DFT results

Task: estimate the DFT-PBEsol result for monoclinic Hg2Se3TeZn2 (space group C2).
Answer: K0 54 GPa

Q: What does DFT-PBEsol give for rhombohedral AlIn3Mg2O8 (space group R-3m) (lattice parameters set to Mg2AlGa3O8 values)?
A: The calculated direct gap Eg,dir is 2.993 eV.

Q: What does DFT-PBEsol give for anti-CdI2-type OTi2 (space group P-3m1) (+2% [1-100] uniaxial strain) (remark: without LO-TO splitting)?
A: The highest-frequency Γ mode without LO–TO splitting is 500 cm⁻¹.

Task: estimate the r2SCAN+rVV10 result for tetragonal BiCsSr (space group P4/nmm).
Answer: cell volume per atom 49.2 Å³ per atom

Task: estimate the hybrid DFT (HSE06) result for tetragonal AgAsCaS4 (space group I-4).
Answer: calculated direct gap Eg,dir 3.012 eV

Q: What does DFT (r2SCAN) give for Co5In3 (space group Im-3m)?
A: The formation energy from the elements is 0.20 eV/atom.

Task: estimate the MEAM (force field) result for L11 CuPt (space group R-3m) (+3% biaxial strain parallel to (11-20)).
Answer: lowest optical-branch frequency at the BZ center (negative for an imaginary mode) 83.25 cm⁻¹

Task: estimate the HSE12 result for trigonal S4Se2SnW2 (space group P3m1).
Answer: calculated electronic band gap 0.00 eV

Task: estimate the hybrid DFT (HSE06) result for Na3TeF (space group Pm-3m) (-1.6% biaxial strain in the (001) plane).
Answer: calculated direct gap Eg,dir 3.481 eV, E_strained − E_unstrained 2.365 meV/atom and mean biaxial stress (tension positive) -1.188 GPa

Task: estimate the DFT (LDA) result for monoclinic As3Au4Ba2Ca2P (space group Cm) (under an applied pressure of 3 GPa).
Answer: calculated electronic band gap 0.00 eV

Task: estimate the LAK result for tetragonal AuZr7 (space group P4/mmm) (lattice parameters set to Nb7Au values).
Answer: N(E) within ~0.2 eV of EF 0.805 states/eV per atom

Q: What does PET-MAD-S 1.6 (machine-learned potential) give for rhombohedral AuH2Na (space group R-3m) (remark: without LO-TO splitting)?
A: The highest-frequency Γ mode without LO–TO splitting is 2118 cm⁻¹.

Task: estimate the r2SCAN-L result for CuPt4 (space group I4/m).
Answer: cell volume per atom 15.0 Å³ per atom

Experiment gives unstrained AgAlO2 (3-layer polytype, R-3m) a highest zone-centre phonon of 711 cm⁻¹ (powder, Raman).
Task: estimate the DFT (r2SCAN) result for β-AgAlO2 (applied [001]–[010] shear of +3.6%) (remark: without LO-TO splitting).
Answer: highest-frequency Γ mode without LO–TO splitting 875 cm⁻¹

Task: estimate the hybrid DFT (HSE06) result for orthorhombic Al2Cu5Zn (space group Cmmm) (lattice parameters set to Ni5ZnAl2 values).
Answer: calculated electronic band gap 0.00 eV

Task: estimate the DFT (LDA) result for tetragonal CoNiS2 (space group P-4m2).
Answer: net magnetization 0.00 μB/atom